Computed values

With SevenNet-l3i5 (machine-learned potential), we obtain for BaCu2Mn in P4/mmm, no. 123 a shear modulus (VRH average) of 28.00 GPa, a VRH Young's modulus of 69.44 GPa, an elastic stiffness constant C11 of 53.95 GPa, an elastic stiffness constant C12 of 32.02 GPa, an elastic stiffness constant C13 of 31.82 GPa and an elastic stiffness constant C33 of 125.5 GPa.

Calculations on CdMgTe4Zn2 in Pm, no. 6 with MACE-MPA-0+D3(BJ) (machine-learned potential) yield a shear modulus (VRH average) of 15.34 GPa and a VRH Young's modulus of 41.34 GPa.

With PBEsol, we obtain for double perovskite LiBa2ReO6 in Fm-3m a shear modulus (VRH average) of 49.26 GPa, a VRH Young's modulus of 126.0 GPa, an elastic stiffness constant C11 of 137.0 GPa, an elastic stiffness constant C12 of 74.40 GPa and an elastic stiffness constant C44 of 66.74 GPa.

Calculations on zirconium germanate in P4/nbm, no. 125 with rigid-ion Morse (force field) yield a shear modulus (VRH average) of 94.47 GPa, a VRH Young's modulus of 253.0 GPa, a ν_VRH of 0.339, a vL (polycrystal) of 7.989 km/s, a S-wave velocity of the polycrystalline material of 3.944 km/s and a Debye temperature derived from elastic moduli of 604.2 K.

Calculations on Co4Ge4HfTi in Cmmm, no. 65 with MACE-MPA-0 (machine-learned potential) yield a shear modulus (VRH average) of 61.24 GPa, a VRH Young's modulus of 164.6 GPa, a ν_VRH of 0.344, a vL (polycrystal) of 5.435 km/s, a S-wave velocity of the polycrystalline material of 2.652 km/s and a Debye temperature derived from elastic moduli of 365.0 K.

With MACE-MPA-0 (machine-learned potential), we obtain for Al2C4Ta3Zr3 in P3m1, no. 156 a shear modulus (VRH average) of 113.2 GPa, a VRH Young's modulus of 283.9 GPa, an elastic stiffness constant C11 of 354.8 GPa, an elastic stiffness constant C12 of 116.3 GPa, an elastic stiffness constant C13 of 120.0 GPa and an elastic stiffness constant C33 of 309.8 GPa.

With PET-OMat-S (machine-learned potential), we obtain for TaFeAl10 in P312 a shear modulus (VRH average) of 67.86 GPa, a VRH Young's modulus of 169.1 GPa, an elastic stiffness constant C11 of 189.3 GPa, an elastic stiffness constant C12 of 59.98 GPa, an elastic stiffness constant C13 of 73.42 GPa and an elastic stiffness constant C33 of 210.1 GPa.

With PET-OMAD-S (machine-learned potential), we obtain for rocksalt zinc sulphide a shear modulus (VRH average) of 48.95 GPa, a VRH Young's modulus of 123.9 GPa, an elastic stiffness constant C11 of 151.1 GPa, an elastic stiffness constant C12 of 56.36 GPa, an elastic stiffness constant C44 of 50.03 GPa and a ν_VRH of 0.265. When ZnS (F-43m) is measured, the Young's modulus is 87.6 GPa. When ZnS (sphalerite, F-43m) is measured, the shear modulus is 32.3 GPa (isotropic polycrystal average) and the Poisson's ratio is 0.31 (isotropic polycrystal average).

With PET-OMat-S (machine-learned potential), we obtain for FeCoNi in P3m1 a shear modulus (VRH average) of 56.37 GPa, a VRH Young's modulus of 152.1 GPa, an elastic stiffness constant C11 of 289.3 GPa, an elastic stiffness constant C12 of 138.9 GPa, an elastic stiffness constant C13 of 84.43 GPa and an elastic stiffness constant C33 of 316.0 GPa. Experimentally, FeCoNi (alloy, Fm-3m) has a Young's modulus of 174 GPa (isotropic average from single-crystal sound velocities). Experimentally, FeCoNi (Fm-3m) has a shear modulus of 60 GPa (polycrystal).

Calculations on ThZr2O6 in P-31m with SevenNet-0 (machine-learned potential) yield a shear modulus (VRH average) of 57.85 GPa, a VRH Young's modulus of 154.3 GPa, a Γ-point frequency of the computational cell's topmost phonon branch of 639.9 cm⁻¹, a ν_VRH of 0.334, a vL (polycrystal) of 5.996 km/s and a S-wave velocity of the polycrystalline material of 2.997 km/s.

Calculations on ilmenite-type zinc metagermanate with rigid-ion Morse (force field) yield a shear modulus (VRH average) of 88.42 GPa, a VRH Young's modulus of 230.0 GPa, an elastic stiffness constant C11 of 388.3 GPa, an elastic stiffness constant C12 of 150.3 GPa, an elastic stiffness constant C13 of 88.72 GPa and an elastic stiffness constant C33 of 317.2 GPa.

With PET-OMat-S (machine-learned potential), we obtain for cubic cadmium selenide in F-43m, no. 216 a shear modulus (VRH average) of 15.58 GPa, a VRH Young's modulus of 41.87 GPa, an elastic stiffness constant C11 of 56.81 GPa, an elastic stiffness constant C12 of 38.42 GPa, an elastic stiffness constant C44 of 22.18 GPa and a ν_VRH of 0.343. Experiment gives CdSe (F-43m) a Young's modulus of 53 GPa (film, on GaSb (211)B substrate, nanoindentation). Experiment gives CdSe (P63mc) a shear modulus of 15 GPa (polycrystal, 298 K) and a Poisson's ratio of 0.37.